Simulation summary

At the LDA level, Ga4PAs3 in P-43m shows an atomic volume of 21.3 Å³/atom.

As measured, unstrained NaBr (Fm-3m) has a volume of 26.65 Å³/atom (305 K, diffraction). At the PBEsol+D3(BJ) level, rock-salt NaBr in Fm-3m, cubic (+3% (111) biaxial strain) shows an atomic volume of 25.1 Å³/atom.

Experiment gives LaH2 (Fm-3m) at ambient pressure a resistivity of 30 μΩ cm (295 K). According to r2SCAN, fluorite-type LaH2 in Fm-3m, cubic (P = 2.5 GPa) has a resistivity ρ at 300 K of 19.8 micro-ohm cm.

In experiments on SrF2 (Fm-3m), the thermal conductivity is 8.3 W/(m K) (cubic, single crystal, 300 K). At the PET-OMat-S (machine-learned potential) level, strontiofluorite (SrF2) shows a mean phonon thermal conductivity κph at a temperature of 300 K of 6.096 W/mK and an average lattice thermal conductivity of the isotopically pure crystal at 300 K of 6.103 W/mK.

At the PET-MAD-S 1.6 (machine-learned potential) level, AlB2P3 in I-4m2 shows a bulk elastic modulus of 127 GPa.

In the lab, Ta3Au (Pm-3n) shows a volume of 17.78 Å³/atom (diffraction). According to PBEsol, A15 Ta3Au in Pm-3n, cubic has an atomic volume of 17.3 Å³/atom.

According to r2SCAN+SOC, ordered Ta0.5Nb0.5C in P4/mmm, tetragonal has a calculated band-gap energy of 0.00 eV.

When unstrained NiAl3 (Pnma) is measured, the band gap is 0 eV (metallic, no gap). At the LDA level, NiAl3 in P-6m2 (on the lattice of AgAl3) shows a calculated band-gap energy of 0.00 eV.

According to PBEsol, defect chalcopyrite CdIn2Te4 in I-4 has an elastic tensor component C44 of 20.27 GPa, a VRH Poisson's ratio of 0.268, a polycrystalline longitudinal elastic wave velocity vl of 2.775 km/s, a transverse wave speed cT in a polycrystalline solid of 1.563 km/s and a Debye temperature from elastic wave velocities of 159.0 K.

According to LDA, D022 TiAl3 in I4/mmm, tetragonal (-0.75% (001) biaxial strain) has a lowest ω_opt(Γ) (< 0 if imaginary) of 206.8 cm-1.

According to SevenNet-l3i5 (machine-learned potential), Mo2CAl in P-6m2, hexagonal has a lowest ω_opt(Γ) (< 0 if imaginary) of 122.2 cm-1.

At the LDA level, InSbNAs in P3m1 (on the lattice of InGaNAs) (remark: doubtful) shows a mean magnitude of the group velocity on the Fermi surface of 6.072 10⁵ m/s.